Simulation summary

When scandium(III) chromate (Sc2Cr3O12) (Ia-3d) is calculated with r2SCAN, the V/N is 14.8 Å³/atom. We ran r2SCAN on KNbN2 (P41212) and found that its V/N is 18.6 Å³/atom. When CaPb3I8 (R-3m) is calculated with r²SCAN+rVV10, the V/N is 41.9 Å³/atom. We ran r²SCAN+rVV10 on SrCaSi (Pnma) and found that its V/N is 29.9 Å³/atom. In experiments on it, the volume is 30.63 Å³/atom (diffraction). When VReO6 (C2) is calculated with r²SCAN+rVV10, the V/N is 16.5 Å³/atom. We ran r²SCAN+rVV10 on Al23AsO36 (P1) and found that its V/N is 8.6 Å³/atom. When BaGe7P12 (R-3) is calculated with r2SCAN, the V/N is 21.9 Å³/atom. When Ge2(SH)2S3 (Fdd2) is calculated with r²SCAN+rVV10, the V/N is 22.8 Å³/atom.